Calculations on ε-silver vanadium oxide with an optimally tuned hybrid (PBE-based, with a spin-orbit correction) yield an offset of the lowest direct gap above the band gap, calculated with the optimally tuned hybrid of 0.21 eV.
With RPBE, we obtain for the Nb2Hf2C3(31-1) surface in C2/m an adsorption energy of CO calculated with the RPBE functional of -1.80 eV.
With r²SCAN, we obtain for Sn6Rh4Sm in I-42m a G-modulus of 54 GPa and a Young's modulus of 142 GPa.
Calculations on Co2Te3O8 in C2/c with r2SCAN+rVV10 yield a density of 5.68 g/cm3, an energy relative to competing phases of 19 meV atom⁻¹ and a cohesive energy E_c of 4.28 eV/atom.
Calculations on AgMg2Sr in Cmcm with r²SCAN yield an E_f of -0.20 eV/atom.
With r²SCAN, we obtain for SnLaH in Cmcm a magnetization M of 0.00 μ_B/atom.
Calculations on the (103) surface of CoNiPt2 in P4/mmm with r²SCAN yield a work function of 4.72 eV.
With r2SCAN+U+rVV10, we obtain for MgO (magnesium monoxide) a cell volume per atom of 9.2 Å^3/atom. As measured, MgO (Fm-3m) has a volume of 9.34 Å³/atom (296 K, diffraction).
With r²SCAN, we obtain for Ti6IrGa in Pm-3 a largest atomic magnetic moment of 0.44 μB, a J_s of 0.33 T, an absolute DOS spin polarization at E_F of 16 % and an energy of the lowest non-ferromagnetic order relative to the ferromagnetic state of 7 meV per magnetic atom.
With r2SCAN+rVV10, we obtain for the MgZn2-type Ru2Sc(10-11) surface a specific surface energy of 2.62 J m-2.
With r2SCAN+U, we obtain for CrCo5Ca24O36 in P-3 a bulk elastic modulus of 124 GPa.
Calculations on Al3Ni4Si in R3 with r²SCAN yield an E_f of -0.63 eV/atom.
Calculations on Ga3Zr4Ge in Pmma with r²SCAN yield a calculated band-gap energy of 0.00 eV.
With r²SCAN, we obtain for NiFe5 in Cmmm a bulk elastic modulus of 185 GPa.
With the study of adsorption in BEEF-vdW (on RPBE's structures), we obtain for the Ni3Zr2Si(0001) surface in P6_3/mmc a σ_BEEF-vdW(ΔE_ads(H)) of 0.06 eV.
With r²SCAN, we obtain for Li3AsO4 in Pmn21 an electronic part of the relative permittivity at the r²SCAN level of 2.66.
With r²SCAN, we obtain for hexagonal tantalum heminitride in P-31m a G-modulus of 162 GPa and a Young's modulus of 413 GPa. As measured, Ta2N (P63/mmc) has a Young's modulus of 350 GPa (as-sputtered, less dense than annealed film, on sapphire, nanoindentation).
With HSE, we obtain for ZnAg2SiO4 in I-4 a calculated smallest direct band-gap energy E_g,dir of 2.52 eV, a calculated E_gap with SO coupling of 2.05 eV, a density of 5.92 g/cm3 and an energy relative to competing phases of 13 meV atom⁻¹.
With r2SCAN+rVV10, we obtain for Mn15Ca8NaSb16 in Cm a cell volume per atom of 26.2 Å^3/atom.
With r2SCAN+rVV10, we obtain for CoLuC2 in Amm2 a G-modulus of 111 GPa and a Young's modulus of 280 GPa.
Calculations on the rock salt scandium(III) nitride(100) surface in Fm-3m with the study of adsorption in HSE06+D4 (starting from r2SCAN's structures) yield an O adsorption energy (HSE06+D4) of 1.17 eV.
Calculations on BaNiF6 in R-3m with r2SCAN+U yield a magnetization M of 0.00 μ_B/atom.
With r²SCAN, we obtain for Ti5GeSi2 in Cmcm a density of 4.91 g/cm3, an energy relative to competing phases of -2 meV atom⁻¹, a cohesive energy E_c of 5.37 eV/atom and a DOS at E_F of 0.50 per eV per atom.
With r²SCAN, we obtain for the Sn2AgNi(02-21) surface in P-3m1 (spin-restricted) a work function of 4.35 eV.